Calculated properties

Task: estimate the r2SCAN result for Li2MgPdF6 [P1].
Answer: heat of formation -2.77 eV per atom

Task: estimate the r2SCAN result for K4PbPu3O12 [Im-3m].
Answer: heat of formation -2.42 eV per atom

Q: What does r2SCAN give for YSn3 [Amm2]?
A: The heat of formation is -0.36 eV per atom.
When YSn3 (Pm-3m) is measured, the formation enthalpy is -209.2 kJ/mol (calorimetry).

Task: estimate the r2SCAN result for Sr2YbRuO6 [P21/c].
Answer: heat of formation -2.64 eV per atom

Task: estimate the r2SCAN result for BaIrIn5 [P4/mmm].
Answer: heat of formation -0.37 eV per atom

Q: What does r²SCAN+U give for Tm5V2O12 [C2/m]?
A: The heat of formation is -3.60 eV per atom.

Q: What does r²SCAN+rVV10 give for FrAu3S2 [P-3m1]?
A: The heat of formation is -0.50 eV per atom.

Q: What does r2SCAN give for SrVCoAs2 [I-4m2]?
A: The heat of formation is -0.75 eV per atom.

Q: What does r2SCAN give for BaMgSn [P6_3/mmc]?
A: The heat of formation is -0.61 eV per atom.

Q: What does r2SCAN give for Ga3O3N [P1]?
A: The heat of formation is -1.60 eV per atom.

Q: What does r2SCAN give for Th2Ru6C5 [P4/mbm]?
A: The heat of formation is -0.26 eV per atom.

Task: estimate the r²SCAN+rVV10 result for LuFeBr [P-3m1].
Answer: heat of formation -0.91 eV per atom

Task: estimate the r2SCAN result for TiAu4 [I4/m].
Answer: heat of formation -0.31 eV per atom

Q: What does r²SCAN+rVV10 give for CsRbCd2Sb2 [P4mm]?
A: The heat of formation is -0.52 eV per atom.

Task: estimate the r2SCAN result for SrNi2Ga3 [Cmcm].
Answer: heat of formation -0.51 eV per atom

Q: What does r²SCAN+rVV10 give for Cs2Tl12O7 [P-3]?
A: The heat of formation is -0.81 eV per atom.

Q: What does r²SCAN+U give for LiMnCrF6 [P-31c]?
A: The heat of formation is -3.02 eV per atom.

Q: What does r²SCAN+rVV10 give for C14H21BrO3 [P2_1]?
A: The heat of formation is -0.18 eV per atom.

Q: What does r2SCAN give for NbMnIrGa [F-43m]?
A: The heat of formation is -0.39 eV per atom.

Task: estimate the r2SCAN result for Ra3UO6 [P2_1/c].
Answer: heat of formation -3.17 eV per atom

Task: estimate the r²SCAN+rVV10 result for Sc3Bi2 [P4/m].
Answer: heat of formation -0.72 eV per atom

Q: What does r2SCAN give for Sc6CuAs2 [P-62m]?
A: The heat of formation is -0.78 eV per atom.

Q: What does r2SCAN give for Ta5Fe4P4 [I4/m]?
A: The heat of formation is -0.67 eV per atom.

Task: estimate the r²SCAN+rVV10 result for CsYMgSe3 [P2_1/m].
Answer: heat of formation -1.82 eV per atom

Task: estimate the r2SCAN result for Zr4IrZn3 [Pmmm].
Answer: heat of formation -0.46 eV per atom

Task: estimate the r2SCAN result for Ga3PSe3 [Pmn2_1].
Answer: heat of formation -0.65 eV per atom

Q: What does r2SCAN give for TaW5Mo4 [P4/mmm]?
A: The heat of formation is -0.04 eV per atom.

Task: estimate the r2SCAN result for NaPtUSe3 [Cmcm].
Answer: heat of formation -1.17 eV per atom

Q: What does r2SCAN give for La3Pd2PtIn3 [P-62m]?
A: The heat of formation is -0.94 eV per atom.

Task: estimate the r2SCAN result for Ba2RuIrO6 [R-3m].
Answer: heat of formation -1.94 eV per atom

Q: What does r2SCAN give for Hf2Co2Ir2GaAl [P-4m2]?
A: The heat of formation is -0.78 eV per atom.

Q: What does r2SCAN give for Zr3Al2 [P42/mnm]?
A: The heat of formation is -0.44 eV per atom.
When it is measured, the formation enthalpy is -245 kJ/mol, or -0.5079 eV/atom (tetragonal Al2Zr3 type (tP20), 298 K, solution calorimetry in liquid Al).